Simulation summary

perturbation theory for the dielectric response (r²SCAN) run on AgHg2AlTe4 (I-42m) finished: high-frequency relative permittivity used in polaron modelling = 10.50
r²SCAN run on BaLaBi (I4/mmm) finished: theoretical density = 6.66 g/cm^3, energy relative to the most stable decomposition products = 21 meV/atom, cohesion energy = 3.71 eV atom⁻¹, N(EF) = 0.86 per eV per atom
a model fitted to full electron-phonon transport (PBEsol, on bands fitted to HSE06's, with spin-orbit coupling) run on Mg2Al2Se4S (P-3m1) finished: p-type PF_max (averaged over directions, model fitted to full electron-phonon matrix elements) = 2.2 μW/(cm K²)
r²SCAN run on CuGa2AsSe2 (I-4m2), temperature: 300 finished: κph ∥ c (300 K, BTE, r2SCAN) = 7.21 W/mK
Boltzmann equation in r²SCAN+rVV10, with Na's mass set to 6.9 run on ilmenite NaSbO3 (R-3), temperature: 300, mass of: Na, mass: 6.9 finished: relative coherence contribution to the lattice thermal conductivity at room temperature (BTE, r2SCAN, one element's mass changed) = 1.56 %, relative weight of four-phonon processes in the scattering of heat-conducting phonons at room temperature after changing the mass of one atomic species (r2SCAN Boltzmann transport) = 6.2 %, phonon MFP at 50% κL accumulation at room temperature from the r2SCAN BTE with the atomic mass of one element modified = 50.8 nm, BTE-calculated LTC along the a axis at room temperature using r2SCAN with one element assigned a different mass = 20.17 W/mK, b-axis lattice thermal conductivity at room temperature (BTE, r2SCAN) with the atomic mass of one element changed = 20.17 W/mK, κL along c at room temperature (r2SCAN BTE, mass of one atomic species changed) = 4.55 W/mK
r²SCAN+rVV10 run on rock-salt NaBr finished: theoretical density = 3.33 g/cm^3, energy relative to the most stable decomposition products = -456 meV/atom, cohesion energy = 3.11 eV atom⁻¹; vs experiment: density 3.2 g/cm³ (cubic, 298 K), cohesive energy 138.7 kcal/mol
r²SCAN run on TbScAgGa3 (P3m1) finished: compression modulus = 85 GPa
r²SCAN run on KIO3 (R3c) finished: theoretical density = 4.00 g/cm^3, energy relative to the most stable decomposition products = -93 meV/atom, cohesion energy = 3.12 eV atom⁻¹; vs experiment: KIO3 (P1): density 3.99 g/cm³
r²SCAN+rVV10 with the gap of HSE06, with independent particles run on AlV3O9 (C2/c) finished: imaginary part of the film's refractive index at 193 nm = 1.16, index of refraction of the film at 193 nm = 1.81
r²SCAN run on (01-18) Ti3MoC4 surface (R-3m) finished: work function φ = 4.0 eV
r²SCAN run on Sc3ZrN3 (C2/m), (203) surface finished: surface energy = 1.7 J/m2
GGA-PBEsol run on Mg5Au4Bi (P4/mmm) finished: formation energy = -0.5 eV atom⁻¹
r²SCANh run on CuBSeS (Cc) finished: calculated energy band gap = 2.3 eV
r²SCAN run on Zr3Ir (I-42m), (411) surface finished: surface energy = 1.9 J/m2
HSE06 run on ZrSnSe4 (P-3m1) finished: calculated smallest direct band-gap energy Eg,dir = 1.71 eV
GGA-PBEsol run on Nb5Sb4 (I4/m) finished: volume = 21 Å3/atom; vs experiment: volume 21.02 Å³/atom (diffraction)
r²SCAN+rVV10 run on (11-20) BaGaGe surface (P6_3/mmc) finished: surface energy = 0.8 J/m2
linear response in r²SCAN run on Ti5O (C2/c) finished: dimensionless e-ph coupling constant = 0.46
r²SCAN run on LaB6 (Pm-3m) finished: formation energy = -0.6 eV atom⁻¹; vs experiment: formation enthalpy -400 kJ/mol (cubic hexaboride)
GGA-PBEsol run on In7Te10 (R32), temperature: 300, grain: 50 finished: phonon thermal conductivity κph in the best heat-conducting direction at room temperature (Boltzmann transport, PBEsol functional) = 0.37 W/mK, orientation-averaged κph at room temperature with all elements monoisotopic, from PBEsol Boltzmann transport = 0.29 W/mK, four-phonon scattering fraction for heat-carrying phonons at room temperature (BTE, PBEsol) = 35.0 %, PBEsol BTE phonon MFP at 50% thermal conductivity accumulation at room temperature = 31.7 nm, lattice thermal conductivity along the a axis at room temperature from the Boltzmann transport equation with the PBEsol functional = 0.25 W/mK, lattice thermal conductivity along the b axis at room temperature from the Boltzmann transport equation with PBEsol = 0.25 W/mK
r²SCAN+rVV10 run on La3AlSi2 (Pnma) finished: volume = 27 Å3/atom
r²SCAN run on ordered In0.25Al0.75Te (P6_3mc) finished: compression modulus = 17 GPa
HSE06+D3 run on CrO3 (Ama2) finished: magnetic moment = 0.0 Bohr magnetons per atom
r²SCAN+DMFT at 600 K with no U on the anions run on Sc3Ti5N8 (R-3m) finished: ∫σ_DMFT(ω)dω/∫σ_band(ω)dω for ħω below 0.5 eV = 96 %, visible light transmittance of a 10 nm metal film (DMFT) = 75 %, DMFT solar absorptance of a flat surface = 39.3 %, α(5000 nm) from DMFT = 57.5 per μm, 5000 nm optical reflectivity within DMFT = 96 %, Eg from paramagnetic DMFT optics = 0.0 eV